Simulation summary

L12 ZrPt3; DFT-PBEsol; B_0: 252 GPa
InTaO4 (Cmmm); SCAN+rVV10; volume: 12.3 A^3/atom; vs lab value: InTaO4 (P2/c): volume 11.98 Å³/atom (diffraction)
SiC2O4 (C2/c); HLE17 (remark: doubtful); m_h* (harmonic average over directions): 3.937 mₑ
Os3As2 (P-3m1); DFT-r2SCAN; lattice parameter a: 4.014 angstrom; lattice constant c: 5.553 angstrom; density: 15.44 g/cc; average nearest-neighbour interatomic distance: 2.446 angstrom; minimum distance from As to its nearest neighbors: 2.401 angstrom; first-shell As bond distance (max.): 2.626 angstrom
CaY2Cu (P4/mmm); DFT-r2SCAN; ρ_0λ within the basal plane: 21.44 10⁻¹⁶ Ω m²; ρλ along the c-axis: 22.00 10⁻¹⁶ Ω m²
rhombohedral GeTe, under uniaxial strain of -1% in the [1-100] direction; DFT-r2SCAN; min. optical phonon freq. at Γ (imag. as negative): 105.9 cm^-1
ZrCuSn (P-6m2); DFT-PBEsol; elastic-constant Debye temperature T_D: 356.9 K
VTe2 (R3m); DFT-r2SCAN; density of states within about 0.2 eV of the Fermi energy: 0.195 states/eV per atom; Fermi velocity averaged over the Fermi surface: 1.785 10⁵ m/s; near-E_F spin polarization: 78.26 %; maximum spin magnetic moment on a single atom: 1.284 μB